orthorhombic O32 Sn12 Te1 Ti3 (space group Fmmm) by r²SCANh -> computed band-gap energy 1.9 eV
trigonal As2 Hg1 (space group P-3m1) by r²SCAN+rVV10 -> shear modulus 12 GPa, Young's modulus E 31 GPa
tetragonal Co1 Ni1 Pt2(102) (space group P4/mmm) by RPBE (remark: on (102), O next to Co, H to Pt) -> activation barrier E_a for dissociating gaseous H2O on the surface, calculated with the RPBE functional 0.80 eV, RPBE energy barrier for H2O dissociation from the molecularly adsorbed state 0.95 eV, RPBE transition-state energy for H2O dissociation 0.80 eV
Mg2Pd7CdB2 (space group Cmmm), (010) surface, slab: large by the study of adsorption in BEEF-vdW (on RPBE's structures) -> standard deviation of the hydrogen adsorption energy over the BEEF-vdW ensemble 0.06 eV, Bayesian error estimate for the CO adsorption energy (BEEF-vdW) 0.15 eV, BEEF-vdW ensemble uncertainty in the adsorption energy difference between H and CO 0.12 eV
trigonal As3 S6 Sc7 (space group P-31m) by hybrid DFT (HSE06) -> computed smallest valence-to-conduction band separation at the same k-point 1.77 eV, computed band-gap energy (incl. SOC) 0.30 eV
La2LuZr4S10 (space group Cm), interstitial He by DFT (r2SCAN) -> single-atom helium binding energy in the host -0.49 eV, relaxation volume of one He interstitial 4.7 Å3, He-induced change in net cell magnetic moment (one atom added) 0.00 μB
Lu4Zr15N20 (space group R-3m) by a learned potential, on a structure that the potential relaxed and DFT didn't -> volume after relaxation with a machine-learning interatomic potential instead of DFT 12.19 A^3/atom, E_f (MLIP energy and geometry, not DFT-relaxed) -1.852 eV per atom, energy relative to competing phases from a machine-learning potential, on a geometry optimized with the potential but not with DFT 60 meV/atom
K4Hf3Ti9N16 (space group Pm) by DFT (r2SCAN) -> compression modulus 170 GPa
Ta2NbRu (space group Fm-3m) by DFT (r2SCAN) -> total magnetic moment per atom 0.0 μB/atom
cubic Au1 Bi1 Te1 (space group P213) by DFT (r2SCAN) -> total magnetic moment per atom 0.0 μB/atom
tetragonal Co1 Fe6 Mn1(201) (space group P4/mmm) by DFT (r2SCAN) -> specific surface energy 2.5 J/m2
K2LaSb4O12Cl (space group R-3) by r²SCAN+rVV10 -> formation energy from the elements -2.0 eV per atom
monoclinic As1 Ga3 S3 (space group Cm) by r²SCAN+rVV10 -> formation energy from the elements -0.7 eV per atom
cubic Ca1 Ga4 O8 Zn1 (space group F-43m) by HSEsol -> formation energy from the elements -2.1 eV per atom
TiFeSb (space group Pnma), (101) surface by DFT (r2SCAN) -> work function 4.0 eV
tetragonal Hf5 Te2 (space group I4/mmm) by r²SCAN+D4 -> formation energy from the elements -0.5 eV per atom
YInO3 (space group R-3) by HSE06+D3 -> cell volume per atom 13 A^3/atom [experimental value: YInO3 (P63cm): volume = 13.86 Å³/atom (diffraction)]
monoclinic Ca1 Hf2 N5 Sc2(31-2) (space group C2/m) by DFT (r2SCAN) -> specific surface energy 1.3 J/m2
LuB3C3 (space group P-62m) by r²SCANh -> total magnetic moment per atom 0.0 μB/atom
α′-NaV2O5 by DFT (r2SCAN) -> compression modulus 60 GPa
trigonal strontia (SrO) (space group P-3m1), (01-13) facet by DFT (r2SCAN) (remark: on (01−13), C next to Sr, H to O) -> energy of dissociatively adsorbed CH4 with adjacent fragments, using the r²SCAN functional -1.00 eV
trigonal H2 K3 Sb1 (space group P31) by r²SCAN+rVV10 -> total magnetic moment per atom 0.0 μB/atom
orthorhombic S2 Sc3 Si1 (space group Immm) by RPBE (remark: −0.29 eV on another face) -> ΔE_N (RPBE) -0.66 eV
La2Ir2O7 (space group Cmc21) by DFT (r2SCAN) -> mass per unit volume 8.98 g/cm³, formation energy with respect to competing phases 114 meV/atom, cohesive energy E_c 5.93 eV per atom, DOS at the Fermi level 0.30 per eV per atom